Within GLLB-SC, hexagonal TiSiC2 [P6_3mc, No. 186] is found to have a hole mass (harmonic mean over directions) of 0.939 m_e.
Within DFT (PBE), cubic ZrNbCl6 [Fm-3m, No. 225] is found to have a lowest optical phonon at the zone centre (negative if imaginary) of -39.24 cm⁻¹.
orthorhombic TiNiGe2Si2 [F222, No. 22] was studied in DFT (PBE), where its volume equals 15 Å³ per atom.
Within LDA+SOC, LiAuTaBr6 [R3] is found to have a density of states within about 0.2 eV of the Fermi level of 0.626 states/eV per atom.
tetragonal ordered Hf0.5Zr0.5CuSi2 [P4mm, No. 99] ((001) in-plane biaxial strain of +1%) was studied in DFT (PBE), where its computed band gap equals 0.0 eV.
Within DFT (PBEsol), MgAgAs-type ErNiSb is found to have a lattice constant a of 6.257 Å, a density of 9.428 g/cm³, a mean distance to the nearest neighbour of 2.709 Å, a shortest distance from Sb to its first shell of neighbours of 2.709 Å and a longest distance from Sb to its first shell of neighbours of 2.709 Å. As measured, it has a = 6.271 Å (diffraction).
tetragonal Al9PtNi2 [P4/mmm, No. 123] was studied in DFT (PBEsol), where its volume equals 14 Å³ per atom.
Within DFT (PBE), cubic KNaGeF6 [F-43m, No. 216] ((001) in-plane biaxial strain of -0.5%) is found to have a computed smallest direct gap of 5.696 eV.
Within DFT (PBEsol), tetragonal ordered Sc0.25Ga0.25Al0.5N [P-42m, No. 111] ((001) in-plane biaxial strain of +1.6%) is found to have a lattice constant a of 4.583 Å, a lattice constant c of 4.468 Å, a density of 3.974 g/cm³, a mean distance to the nearest neighbour of 1.946 Å, a shortest distance from N to its first shell of neighbours of 1.922 Å and a longest distance from N to its first shell of neighbours of 2.058 Å.
cubic TiCoMoAl [F-43m, No. 216] was studied in PET-OMat-S (machine-learned potential), where its volume equals 14 Å³ per atom.
Ba3Mg2Bi3 [P-4m2] (on the lattice of Ba3La2Bi3) was studied in DFT (PBE), where its density of states within about 0.2 eV of the Fermi level equals 0.508 states/eV per atom.
Ga4Sb3Bi [P-4m2] was studied in SevenNet-0+D3(BJ) (machine-learned potential), where its bulk modulus equals 47 GPa.
Within MACE-MPA-0+D3(BJ) (machine-learned potential), monoclinic AlGaO3 [Cm, No. 8] is found to have a lowest optical phonon at the zone centre (negative if imaginary) of 121.7 cm⁻¹.
Within DFT-LDA, rhombohedral manganese phosphorus triselenide [R-3, No. 148] is found to have a largest spin moment on one atom of 3.744 μB. Experiment gives it an ordered moment of 4.666 μB (layered rhombohedral, powder, for Mn, 15 K, neutron magnetic PDF).
K2AuAs [Cmcm] (+1% biaxial strain in the (001) plane) was studied in PET-MAD-S 1.6 (machine-learned potential), where its volume equals 30 Å³ per atom.
4H-germanium was studied in vdW-DF-cx, where its elastic constant C44 equals 33.72 GPa, its Poisson's ratio (Hill average) equals 0.237, its Vickers hardness (empirical estimate) equals 6.092 GPa, its longitudinal speed of sound in a polycrystal equals 4.813 km/s, its transverse speed of sound in a polycrystal equals 2.824 km/s and its elastic Debye temperature equals 323.8 K. Measurements on Ge (Fd-3m) find a microindentation hardness of 800 kgf/mm², or 7.85 GPa (single crystal), a longitudinal speed of sound of 5.18 km/s (293 K) and a Debye temperature of 374 K. Measurements on Ge (cubic, Fd-3m) find a transverse speed of sound of 3.2 km/s. Measurements on Ge (diamond, Fd-3m) find a Poisson's ratio of 0.27 (300 K).